Simulation summary

Calculations on cubic Nb3Au [Pm-3n] (+3% biaxial strain in the (111) plane) with WC yield an average DOS within approximately ±0.2 eV of the Fermi level of 1.387 states/eV per atom, an E_strained − E_unstrained of 19.42 meV/atom and a mean in-plane stress (negative in compression) of 5.954 GPa.

With SCAN+rVV10, we obtain for monoclinic VPt2Se4Te2 [C2/m] a formation energy of -0.5 eV atom⁻¹.

Calculations on orthorhombic CaCuZn2Sn [Fmm2] with rev-vdW-DF2 yield an average volume per atom of 21 A^3/atom.

Calculations on KSeAsS [Cc] with DFT-PBEsol yield an average volume per atom of 31 A^3/atom.

With DFT-PBEsol, we obtain for 3R β-CuCNS [R3m] a GH of 17.41 GPa, an E_Hill of 47.36 GPa, a C11 of 61.34 GPa, a C12 of 35.16 GPa and a C13 of 39.23 GPa.

With HSE06+D3(BJ), we obtain for trigonal TiZrPtS6 [P3m1] a calculated direct gap Eg,dir of 0.818 eV, a hole effective mass mh* harmonically averaged over directions of 0.628 mₑ, a GH of 39.03 GPa, an E_Hill of 94.18 GPa, a C11 of 177.7 GPa and a C12 of 41.19 GPa.

With DFT-PBEsol, we obtain for monoclinic BaSrTiS4 [P21/m] a GH of 10.61 GPa, an E_Hill of 28.91 GPa, a Poisson's ratio νH in the Hill approximation of 0.362, a longitudinal wave speed cL in a polycrystal of 3.665 km s⁻¹ and an aggregate shear-wave velocity VS of 1.702 km s⁻¹.

Calculations on orthorhombic Sr2Zn2Al [Immm] with DFT-HSE06 (remark: without LO-TO splitting) yield a highest-frequency Γ mode without LO–TO splitting of 267 cm⁻¹.

With LAK, we obtain for cubic HfPdAgSn [F-43m] an average DOS within approximately ±0.2 eV of the Fermi level of 0.346 states/eV per atom and a mean Fermi speed of 7.124 10⁵ m/s.

With DFT-PBEsol, we obtain for cubic ScPtCoIn [F-43m] a wavenumber of the lowest-lying optical phonon at the Brillouin zone centre (negative if imaginary) of 131.3 cm⁻¹.

With r²SCAN+D4, we obtain for hexagonal RbLaO2 [P63/mmc] a wavenumber of the lowest-lying optical phonon at the Brillouin zone centre (negative if imaginary) of 38.03 cm⁻¹, an average electronic part of the relative permittivity of 3.556, a n_avg (long-wavelength limit, mean over directions) of 1.886 and a linear birefringence (e-ray index minus o-ray index) of -0.146.

Calculations on tetragonal Si4C3Ge [I-42m] (at 7.5 GPa) with DFT-PBEsol yield a wavenumber of the lowest-lying optical phonon at the Brillouin zone centre (negative if imaginary) of 204.3 cm⁻¹.

With DFT (LDA), we obtain for tetragonal ordered Si0.125Ge0.875 [P-4m2] a calculated direct gap Eg,dir of 0.575 eV.

Calculations on Cu5Si [P-62m] (-3% uniaxial strain along [11-20], other dimensions held) with DFT-r2SCAN (remark: without LO-TO splitting) yield a highest-frequency Γ mode without LO–TO splitting of 308 cm⁻¹.

Calculations on rhombohedral HfSH2 [R3m] with PET-OMAD-S (machine-learned potential) yield an average volume per atom of 11 A^3/atom.

Calculations on orthorhombic strontium peroxide [Immm] with DD-RSH-CAM yield a calculated direct gap Eg,dir of 6.731 eV.

With rVV10, we obtain for Au2RuBr6 [R-3] (remark: doubtful) a formation energy of -0.4 eV atom⁻¹.

Calculations on CsTaO3 [R-3] with DFT-r2SCAN (remark: doubtful) yield a hole effective mass mh* harmonically averaged over directions of 4.354 mₑ.

With DFT-r2SCAN, we obtain for orthorhombic Al2SSe2 [Imm2] a B0 of 33 GPa.

With DFT-PBEsol, we obtain for hexagonal MgCd5 [P-62m] an average DOS within approximately ±0.2 eV of the Fermi level of 0.263 states/eV per atom, an orientationally averaged unscreened plasma frequency of 6.641 eV, a Drude ħω_p (ab-plane component) of 5.943 eV, an intraband plasma frequency ωp (E ∥ c) of 7.854 eV, a ρ × λ (directional average) of 13.37 10⁻¹⁶ Ω m² and a (ρλ)_ab of 15.69 10⁻¹⁶ Ω m².

With PBEsol+D3, we obtain for CsAuAlF6 [C2] a calculated energy gap of 0.0 eV.

Calculations on Sr2IrPtCN [F222] with HISS yield an average volume per atom of 19 A^3/atom.

Calculations on trigonal tin monosulfide [P3m1] (-0.75% biaxial strain in the (0001) plane) with DFT-HSE06 yield a calculated direct gap Eg,dir of 1.965 eV. As measured, unstrained SnS (orthorhombic puckered-layer (Pmcn), Pnma) has a smallest direct gap of 1.28 eV (300 K, polarized reflection/transmission).

Calculations on tetragonal ordered In0.25Ga0.25Al0.5P [P-4m2] with PET-MAD-S 1.6 (machine-learned potential) yield an average volume per atom of 22 A^3/atom.

Calculations on monoclinic ordered Ba0.5Sr0.25Ca0.25O [P2/m] (+1.8% shear strain between [100] and [010]) with DFT-r2SCAN yield a wavenumber of the lowest-lying optical phonon at the Brillouin zone centre (negative if imaginary) of 61.41 cm⁻¹, an average electronic part of the relative permittivity of 3.788 and a n_avg (long-wavelength limit, mean over directions) of 1.946.

Calculations on tetragonal Nb2MoZn [P4/mmm] with PBEsol+SOC yield an average DOS within approximately ±0.2 eV of the Fermi level of 0.514 states/eV per atom.

With DFT-r2SCAN, we obtain for trigonal ordered MgS0.25Te0.75 [P3m1] a hole effective mass mh* harmonically averaged over directions of 0.576 mₑ.

With PET-OMat-S (machine-learned potential), we obtain for rhombohedral Ga3VO7 [R3m] a C44 of 53.19 GPa, a Poisson's ratio νH in the Hill approximation of 0.328, a longitudinal wave speed cL in a polycrystal of 6.569 km s⁻¹, an aggregate shear-wave velocity VS of 3.327 km s⁻¹ and a θD from the mean sound velocity of 478.7 K.

With rVV10, we obtain for rhombohedral CNH6F [R3m] (+1.5% biaxial strain in the (0001) plane) an E_strained − E_unstrained of 0.481 meV/atom and a mean in-plane stress (negative in compression) of 0.629 GPa.

With DFT-PBEsol, we obtain for Al5P3Sb2 [R3m] (remark: doubtful: the gap is so narrow that the bands may be inverted) a conduction-band effective mass of 0.34 mₑ.

With HSE06+D3, we obtain for monoclinic tellurium disulfide [C2] (+6.75% shear strain between [001] and [010]) a wavenumber of the lowest-lying optical phonon at the Brillouin zone centre (negative if imaginary) of 106.6 cm⁻¹.

Calculations on cubic ordered Mg0.25Hg0.75Te [P-43m] with DFT-HSE06 yield an average volume per atom of 35 A^3/atom.